Calculated properties

cubic strontium fluoride (Fm-3m) by an estimate of Ce³⁺'s light (PBEsol ΔSCF and a learned potential's force constants, scaled to measurement) → estimated E_em (Ce³⁺, 5d→4f) 4.05 eV